Computed values

Fe$_{3}$As (Pm-3n) / GGA-PBEsol / magnetization M 1.69 μ_B/atom
Ge$_{3}$Si$_{3}$C$_{2}$ (Pm), +1% (001) biaxial strain / r²SCAN / distance from C to its farthest first-shell neighbor 1.580 Å / perpendicular strain ε$_{⊥}$ along the (001) normal -0.699 %
Sr$_{3}$Bi$_{2}$O$_{8}$ (R-3m) / HSE06 / density 6.072 g/cm3 / average distance from each atom to its closest neighbor 2.077 Å / unit cell dimension a 6.147 Å / c-axis lattice parameter 20.28 Å / mean distance between the bismuth site and the 4 closest atoms 1.974 Å
TiO$_{2}$ (P6$_{2}$22), P6222 before optimization / Buckingham (force field) / mean atomic volume 21.4 Å3/atom [observed: TiO2 (P42/mnm): volume 10.39 Å³/atom (diffraction)]
B20 CrGe / PBEsol+DMFT / largest long-lived d-shell local moment in the paramagnetic state 0.905 μB / largest equal-time local magnetic moment of any d shell 2.191 μB / quasiparticle mass enhancement factor m*/m$_{b}$ 1.962
LaCoIn6 (P4/mmm) / r²SCAN / N(E) within ~0.2 eV of E$_{F}$ 0.413 states/eV per atom / Voigt–Reuss–Hill shear modulus 31.77 GPa / Young's modulus (Voigt–Reuss–Hill average) 82.25 GPa / elastic modulus C$_{11}$ 106.1 GPa / elastic modulus C$_{12}$ 48.94 GPa / elastic modulus C$_{13}$ 48.41 GPa
InCrO$_{2}$ (C2/m) / WC / magnetization M 0.00 μ_B/atom
Li$_{6}$PO$_{5}$Br (F-43m), +1.5% (001) biaxial strain / HSE06 / density 2.676 g/cm3 / average distance from each atom to its closest neighbor 1.860 Å / minimum first-shell distance around Li 1.925 Å / distance from Li to its farthest first-shell neighbor 1.981 Å / perpendicular strain ε$_{⊥}$ along the (001) normal -1.115 %